Calculated properties

In the lab, unstrained ZnS (16-layer polytype, P63mc) shows a volume of 19.78 Å³/atom (diffraction).
Task: estimate the PET-OMAD-S (machine-learned potential) result for zinc sulfide (space group P6_3mc, hexagonal) (+1% uniaxial strain along [1-100]).
Answer: volume 19 Å³ per atom

Task: estimate the DFT-LDA result for NaLi2AcP2 (space group P-3m1, trigonal) (-3% biaxial strain in the (0001) plane).
Answer: volume 18 Å³ per atom

Q: What does rSCAN give for ordered VS1.5Te0.5 (space group P3m1, trigonal)?
A: The density of states within about 0.2 eV of the Fermi level is 0.520 states/eV per atom, the spin polarisation near the Fermi level is 83.34 % and the largest spin moment on one atom is 1.402 μB.

Task: estimate the r2SCAN meta-GGA result for NiAs-type IrSn (at 1.5 GPa) (remark: without LO-TO splitting).
Answer: highest zone-center phonon frequency 176 cm⁻¹

Q: What does HSE06 hybrid DFT give for AlBNP (space group P3m1, trigonal)?
A: The computed smallest direct gap is 2.281 eV.

Task: estimate the DFT (PBEsol) result for La2Cu3Si (space group Pmm2, orthorhombic).
Answer: resistivity at 300 K 52 μΩ cm

Task: estimate the MACE-MPA-0 (machine-learned potential) result for CsAuO (space group Cmcm, orthorhombic) (remark: doubtful: it relaxed to a cell whose proportions differ from the given one's by over 8%).
Answer: formation energy -0.9 eV per atom

Q: What does DFT (PBEsol) give for Mg2ScTaO6 (space group R3, rhombohedral) (+1.5% biaxial strain in the (0001) plane, other dimensions held) (remark: without LO-TO splitting)?
A: The highest zone-center phonon frequency is 757 cm⁻¹.

Q: What does DFT (PBEsol) give for ordered Mg0.5Zn0.5CN2 (space group R-3m, rhombohedral) (1 + 1 superlattice)?
A: The hole mass (harmonic mean over directions) is 1.278 m_e, the shear modulus (Hill average) is 28.00 GPa, the Young's modulus (Hill average) is 77.59 GPa, the elastic constant C11 is 151.4 GPa, the elastic constant C12 is 59.34 GPa and the elastic constant C13 is 73.67 GPa.

Q: What does rev-vdW-DF2 give for Sr2Li2HfSe5 (space group C2/m, monoclinic) (remark: doubtful: it includes the strain energy of another functional's geometry)?
A: The formation energy is -1.6 eV per atom.

Task: estimate the r2SCAN meta-GGA result for ScPb (space group Cmcm, orthorhombic).
Answer: lowest optical phonon at the zone centre (negative if imaginary) 39.12 cm⁻¹

Q: What does PBEsol+DMFT give for TiTaNbAl5 (space group P4/mmm, tetragonal)?
A: The largest lasting moment of a d shell in the paramagnet is 0.104 μB, the largest instantaneous moment of a d shell is 1.685 μB and the mass enhancement of the quasiparticles is 1.071.

Q: What does r2SCAN meta-GGA give for NbAgGa2 (space group P4/mmm, tetragonal)?
A: The formation energy is -0.2 eV per atom.

Q: What does r2SCAN meta-GGA give for ordered Hg0.2Zn0.8Se0.2Te0.8 (space group Cm, monoclinic)?
A: The computed band gap is 0.9 eV.

Task: estimate the r2SCAN meta-GGA result for Cd2OS (space group P3m1) (at 1.5 GPa).
Answer: computed band gap 0.0 eV

Q: What does DFT (PBEsol) give for CaReF6 (space group R-3)?
A: The bulk modulus is 7 GPa.

Q: What does r2SCAN meta-GGA give for Ba2HFI2 (space group P-4m2)?
A: The lowest optical phonon at the zone centre (negative if imaginary) is 64.60 cm⁻¹, the mean electronic relative permittivity is 3.821, the long-wavelength refractive index (mean over directions) is 1.955 and the birefringence (extraordinary less ordinary index) is -0.013.

Q: What does HSE06 hybrid DFT give for CdZn2Te3 (space group P3m1, trigonal)?
A: The lowest optical phonon at the zone centre (negative if imaginary) is 32.85 cm⁻¹.

Q: What does DFT-LDA give for Sc2NiSb (space group Amm2, orthorhombic)?
A: The density of states within about 0.2 eV of the Fermi level is 0.626 states/eV per atom and the mean Fermi velocity is 2.879 10⁵ m/s.

Task: estimate the r2SCAN meta-GGA result for VNi (space group P21/m) (remark: without LO-TO splitting).
Answer: highest zone-center phonon frequency 305 cm⁻¹

Q: What does rSCAN give for ordered In0.5Al0.5P0.75As0.25 (space group P-4m2, tetragonal) (remark: doubtful: it includes the strain energy of another functional's geometry)?
A: The formation energy is -0.5 eV per atom.

Task: estimate the DFT-LDA result for ordered InP0.25As0.25Sb0.5 (space group R3m, rhombohedral) (at 1 GPa).
Answer: volume 29 Å³ per atom

Q: What does Hartree-Fock+SOC give for CdBiS2Br (space group C2/m, monoclinic)?
A: The computed band gap is 7.8 eV.

Task: estimate the rVV10 result for Hg3GeO4 (space group P1).
Answer: mean electron effective mass 0.60 electron masses